First-principles data

Calculations on Pd with DFT (r2SCAN) yield a density of states within about 0.2 eV of the Fermi level of 2.043 states/eV per atom, a mean Fermi velocity of 2.925 10⁵ m/s, a shear modulus (Hill average) of 37.18 GPa, a Young's modulus (Hill average) of 104.5 GPa, an elastic constant C11 of 210.9 GPa and an elastic constant C12 of 172.0 GPa. In experiments on it, the shear modulus is 44 GPa (fcc), the Young's modulus is 117 GPa (cold worked), the C11 is 234.1 GPa (0 K, low-temperature limit) and the C12 is 176 GPa (cubic, single crystal).
Calculations on Nb2 W3 (space group R-3m) with DFT (PBE) yield a density of states within about 0.2 eV of the Fermi level of 0.467 states/eV per atom.
Calculations on Au5Sn (space group R32) (+0.8% uniaxial strain along [0001]) with rev-vdW-DF2 yield a density of states within about 0.2 eV of the Fermi level of 0.252 states/eV per atom.
Calculations on L21 ScPd<sub>2</sub>In with SCAN yield a density of states within about 0.2 eV of the Fermi level of 0.450 states/eV per atom and a mean Fermi velocity of 7.083 10⁵ m/s.
Calculations on hcp Lu with DFT (PBEsol) yield a density of states within about 0.2 eV of the Fermi level of 1.627 states/eV per atom, a mean Fermi velocity of 3.120 10⁵ m/s, a Drude plasma energy (mean over directions) of 4.400 eV, a Drude plasma energy (in the basal plane) of 3.729 eV, a Drude plasma energy (along c) of 5.502 eV and a resistivity times mean free path, ρλ (mean over directions) of 9.409 10⁻¹⁶ Ω m².
Calculations on Nb2 Ta1 Ti1 (space group P4mm) with AM05 yield a density of states within about 0.2 eV of the Fermi level of 1.619 states/eV per atom and a mean Fermi velocity of 3.837 10⁵ m/s.
With WC, we obtain for α-Ti (space group P63/mmc) a density of states within about 0.2 eV of the Fermi level of 1.050 states/eV per atom.
Calculations on WC-type TaC with DFT (PBEsol) yield a density of states within about 0.2 eV of the Fermi level of 0.806 states/eV per atom, a mean Fermi velocity of 3.764 10⁵ m/s, a Drude plasma energy (mean over directions) of 5.570 eV, a Drude plasma energy (in the basal plane) of 5.976 eV, a Drude plasma energy (along c) of 4.655 eV and a resistivity times mean free path, ρλ (mean over directions) of 6.863 10⁻¹⁶ Ω m². In experiments on TaC (Fm-3m), the plasma energy is 7.9 eV (fit to optical phase data).